Simulation summary

When Ta8Nb3 [C2/m] is calculated with vdW-DF3-opt2, the density of electronic states g(E) within roughly 0.4 eV on either side of the Fermi level is 1.375 states/eV per atom.
When BaPd2S4 [P21/m] is calculated with hybrid DFT (HSE06), the heat of formation is -1.02 eV per atom.
When Be5Fe [F-43m, no. 216] (magnetic moments reversed on every other (001) plane) is calculated with DFT (PBEsol), the volumetric mass density is 3.453 g/cm^3 and the nearest-neighbor distance averaged over all atoms is 2.150 angstrom. Experimentally, Be5Fe (phase not stated) has a density of 3.289 g/cm³ (X-ray density).
We ran PBEsol+D3(BJ) on rock salt FRb [Fm-3m, no. 225] (under uniaxial strain of +2% in the [001] direction) and found that its min. optical phonon freq. at Γ (imag. as negative) is 137.0 cm^-1, its one-third of the trace of the high-frequency dielectric tensor is 2.170, its long-wavelength refractive index n∞ averaged over polarisation directions is 1.473 and its refractive index difference ne − no is -0.004. When unstrained FRb (Fm-3m) is measured, the electronic permittivity is 1.93 (293 K) and the refractive index is 1.396 (at 589 nm, 298 K).
When CdSeTe4Zn4 [Imm2, no. 44] is calculated with SG4, the min. optical phonon freq. at Γ (imag. as negative) is 40.49 cm^-1.
When AsB4PSb2 [Amm2, no. 38] is calculated with DFT (r2SCAN), the directional harmonic mean hole mass ⟨1/mh*⟩⁻¹ is 0.220 mₑ.
We ran hybrid DFT (HSE06) on CuGaO6Si2 [R3, no. 146] and found that its me* is 0.37 mₑ.
When O12Se3W [C2, no. 5] (+2% uniaxial deformation along [001], cell otherwise fixed) is calculated with hybrid DFT (HSE06), the nearest-neighbor distance averaged over all atoms is 1.791 angstrom, the shortest center-to-vertex distance in the O coordination polyhedron is 1.728 angstrom and the longest O–X distance (X = first-shell neighbor) is 1.921 angstrom.
We ran hybrid DFT (HSE06) on BaMn2O6Y [P4/mmm, no. 123] (remark: doubtful: it includes the strain energy of another functional's geometry) and found that its heat of formation is -2.46 eV per atom.
We ran DFT (r2SCAN) on CV2 [P-3m1, no. 164] ((11-20) biaxial strain, ε = +1%) and found that its volume per atom is 10.9 A^3/atom. Experiment gives unstrained CV2 (Pbcn) a volume of 10.99 Å³/atom (diffraction).
We ran PET-OMat-S (machine-learned potential) on AsCrIr5 [P4/mmm, no. 123] and found that its heat of formation is -0.06 eV per atom.
We ran r²SCAN+D4 on Al6SSe5 [P3m1, no. 156] and found that its calculated lowest direct bandgap is 2.728 eV.